Computed values

DFT (PBEsol) gives chalcopyrite ZnSnP2 (I-42d) (-3% uniaxial strain along [110]) a minimum optical phonon frequency ω_min at the Γ point (imaginary modes negative) of 77.80 cm⁻¹, an average lattice thermal conductivity at 300 K of 38.14 W m⁻¹ K⁻¹, a lattice contribution to the thermal conductivity normal to the c axis at 300 K of 37.02 W m⁻¹ K⁻¹, a κph ∥ c at 300 K of 40.38 W m⁻¹ K⁻¹ and a directionally averaged lattice thermal conductivity at 300 K without isotope scattering of 44.16 W m⁻¹ K⁻¹. When unstrained ZnSnP2 (I-42d) is measured, the thermal conductivity is 4.2 W/(m K) (polycrystal, 300 K, flash thermal diffusivity).

SevenNet-l3i5+D3(BJ) (machine-learned potential) gives BaTiF6 (Cmme) a minimum optical phonon frequency ω_min at the Γ point (imaginary modes negative) of -70.41 cm⁻¹.

MACE-MPA-0 (machine-learned potential) predicts that AuRh (P-6m2, #187) has a minimum optical phonon frequency ω_min at the Γ point (imaginary modes negative) of 63.57 cm⁻¹.

PET-MAD-S 1.6+D3(BJ) (machine-learned potential) predicts that ordered Ga0.5Al0.5As0.5Sb0.5 (Pmc2_1, #26) (-0.5% (100) biaxial strain) has a minimum optical phonon frequency ω_min at the Γ point (imaginary modes negative) of 54.79 cm⁻¹.